First-principles data

[DFT (r2SCAN)] tetragonal LiMgMn2GeAs (space group P4mm): cell volume per atom = 17.4 A^3/atom
[B3LYP] cubic germanium oxide (space group Pn-3m): cell volume per atom = 11.0 A^3/atom [measured: GeO2 (P42/mnm): volume 9.26 Å³/atom (diffraction)]
[hybrid DFT (HSE06)] monoclinic Na3La(BO3)2 (space group P21/c): cell volume per atom = 12.9 A^3/atom
[DFT (r2SCAN)] MnCo7 (space group Im-3m): cell volume per atom = 11.3 A^3/atom
[r2SCAN+rVV10] tetragonal PaAsSe (space group P4/nmm): cell volume per atom = 22.5 A^3/atom
[r2SCAN+rVV10] tetragonal gallium sesquitelluride (space group I-42d): cell volume per atom = 30.9 A^3/atom
[DFT (r2SCAN)] tetragonal magnesium aluminium oxide (space group P4122): cell volume per atom = 9.3 A^3/atom [measured: MgAl2O4 (Fd-3m): volume 9.87 Å³/atom (diffraction)]
[DFT (r2SCAN)] tetragonal Li2PtH4 (space group I4/mmm): cell volume per atom = 9.5 A^3/atom